sulphur trioxide [P6322]
functional: optB88-vdW
average volume per atom: 7.8 Å^3/atom
experiment: SO3 (Pna21): volume = 14.34 Å³/atom (diffraction)

CdZn2S2Se [R3m]
functional: HSE06 hybrid DFT
average volume per atom: 22.7 Å^3/atom

TaNbAsP [Pc], +1.5% biaxial strain in the (010) plane
functional: SOGGA
average volume per atom: 16.5 Å^3/atom

Mg3Sn3Zn2O8 [P4mm]
functional: HSE06 hybrid DFT
average volume per atom: 13.1 Å^3/atom

Nb10ReNi [I4/mmm]
functional: MACE-MPA-0 (machine-learned potential)
average volume per atom: 17.3 Å^3/atom

cristobalite-type PNO [I212121], +0.8% uniaxial strain parallel to [100]
functional: PBEsol+D3(BJ)
average volume per atom: 12.2 Å^3/atom

NiPtH6 [R-3]
functional: r2SCAN meta-GGA
average volume per atom: 7.5 Å^3/atom

HgMnPd [P4/nmm]
functional: SevenNet-l3i5 (machine-learned potential)
remark: not the ground state; doubtful: it relaxed to a cell whose proportions differ from the given one's by over 8%
average volume per atom: 16.3 Å^3/atom

Li2InAlSeS3 [P1], +0.8% equibiaxial strain in (001)
functional: HSE06 hybrid DFT
average volume per atom: 22.2 Å^3/atom

Rh5Sn [Cmmm]
functional: r2SCAN+rVV10
average volume per atom: 14.5 Å^3/atom

MgCd3Se4 [P-43m]
functional: r2SCAN meta-GGA
average volume per atom: 28.2 Å^3/atom

zeta′-Au5Sn
functional: MACE-MPA-0 (machine-learned potential)
average volume per atom: 19.0 Å^3/atom
experiment: volume = 17.88 Å³/atom (diffraction)

SnGeC6 [P3m1]
functional: DFT (PBEsol)
average volume per atom: 9.6 Å^3/atom

KBi2NbO6 [C2/m]
functional: DFT (PBEsol)
average volume per atom: 15.4 Å^3/atom

A15 Ti3Pd
functional: optB86b-vdW
average volume per atom: 15.8 Å^3/atom

lead(II,IV) oxide [Pbam], +3% uniaxial strain parallel to [010]
functional: DFT (PBEsol)
average volume per atom: 16.9 Å^3/atom
experiment: unstrained Pb3O4 (P42/mbc): volume = 18.20 Å³/atom (293 K, diffraction)

Cu3Au-type Mn3Pt, +1.2% uniaxial strain parallel to [110]
functional: r2SCAN meta-GGA
average volume per atom: 15.2 Å^3/atom
experiment: unstrained Mn3Pt (Pm-3m): volume = 14.08 Å³/atom (diffraction)

Ti3Se [Cmcm]
functional: HSE06 hybrid DFT
average volume per atom: 16.0 Å^3/atom

LuAl2N3 [Imm2]
functional: r2SCAN meta-GGA
average volume per atom: 12.2 Å^3/atom

ScInBiO2 [I4mm]
functional: DFT-LDA
average volume per atom: 17.5 Å^3/atom

HfIn3N4 [Pm-3m], +0.8% equibiaxial strain in (110)
functional: r2SCAN meta-GGA
average volume per atom: 12.9 Å^3/atom

MgCdHg2Te4 [P3m1]
functional: DFT (PBEsol)
average volume per atom: 34.2 Å^3/atom

MgRuAs [P-62m]
functional: DFT-LDA
average volume per atom: 15.3 Å^3/atom

Cd2Zn4S3Se3 [P3m1]
functional: Stillinger-Weber (force field)
average volume per atom: 22.9 Å^3/atom

AgCd2InSe4 [Cm]
functional: DFT (PBEsol)
average volume per atom: 27.7 Å^3/atom

SnSi2 [Imm2]
functional: DFT-LDA
average volume per atom: 23.6 Å^3/atom

Ti6Al2O [Fm-3m]
functional: MS2
average volume per atom: 14.9 Å^3/atom

Ta2CAs [R3m]
functional: r2SCAN meta-GGA
average volume per atom: 14.1 Å^3/atom

BaSr3C8 [C2]
functional: PET-OMat-S (machine-learned potential)
average volume per atom: 20.6 Å^3/atom

lanthanum niobate [Cmc21]
functional: DFT (PBEsol)
average volume per atom: 13.4 Å^3/atom
experiment: LaNbO4 (C2/c): volume = 13.85 Å³/atom (diffraction)

TlCdInCl6 [P312]
functional: DFT (PBEsol)
average volume per atom: 29.6 Å^3/atom

TiV2CN2 [I4mm]
functional: r2SCAN meta-GGA
average volume per atom: 9.1 Å^3/atom